First-principles data

DFT (PBEsol) predicts that TlCuS$_{2}$ (P$\bar{4}$m2) has a cell volume per atom of 21.8 A^3/atom. When TlCuS2 (I-42d) is measured, the volume is 21.87 Å³/atom (diffraction).
DFT (r2SCAN) gives BAl$_{3}$PSb$_{3}$ (R3m) a formation energy from the elements of 0.14 eV/atom.
DFT-LDA predicts that Ru7Si2O12 (C2/c) (on the lattice of Fe7Si2O12) has a density of states N(E) averaged over approximately E$_{F}$ ± 0.4 eV of 0.713 states/eV per atom and a maximum atom-resolved spin moment of 0.003 μ_B.
M05-2X predicts that PbRb$_{2}$Br$_{4}$ (C2/m) (at the lattice parameters of Rb$_{2}$PbI$_{4}$) has a calculated energy band gap of 5.96 eV.
DFT (r2SCAN) gives ordered Cs$_{2}$KSb$_{0.5}$P$_{0.5}$ (P$\bar{6}$m2) (-1% [0001] uniaxial strain) a cell volume per atom of 46.4 A^3/atom.
SCAN predicts that Pt$_{4}$TaS$_{7}$Se$_{3}$ (P3m1) has a density of states N(E) averaged over approximately E$_{F}$ ± 0.4 eV of 0.170 states/eV per atom.
PET-OMAD-S (machine-learned potential) gives ZnPbTe$_{2}$ (Amm2) (remark: doubtful: it includes the strain energy of another functional's geometry) a formation energy from the elements of -0.17 eV/atom.
DFT (PBEsol) predicts that Cu$_{4}$AuU (F$\bar{4}$3m) (+0.8% [001] uniaxial strain) (remark: not the ground state; doubtful: the run may have ended in a false, metastable or unconverged electronic or spin state) has a density of states N(E) averaged over approximately E$_{F}$ ± 0.2 eV of 2.979 states/eV per atom, a strain energy per atom of 20.74 meV atom⁻¹ and a uniaxial tensile stress (negative in compression) of 1.043 GPa.
DFT (PBEsol) gives PdNb$_{5}$TiTa (Immm) (+1.2% [100] uniaxial strain) a density of states N(E) averaged over approximately E$_{F}$ ± 0.2 eV of 1.268 states/eV per atom, a strain energy per atom of 1.123 meV atom⁻¹ and a uniaxial tensile stress (negative in compression) of 1.694 GPa.
DFT (r2SCAN) gives Ga$_{4}$Ni$_{2}$CoCa (R$\bar{3}$m) (-0.75% isotropic strain within the (10$\bar{1}$0) plane) a strain energy per atom of 0.985 meV atom⁻¹ and an average in-plane stress (tensile positive) of -1.047 GPa.
DFT (PBEsol) predicts that SnPt$_{2}$U$_{2}$ (P4/mbm) has a unit cell dimension a of 7.625 Å, a unit-cell parameter c of 3.645 Å, a volumetric mass density of 15.44 g/cm^3 and a ⟨d$_{NN}$⟩ of 2.842 Å.
DFT-LDA gives Bi$_{2}$ZnSr$_{3}$O$_{9}$ (P$\bar{3}$m1) a calculated energy band gap of 0.00 eV.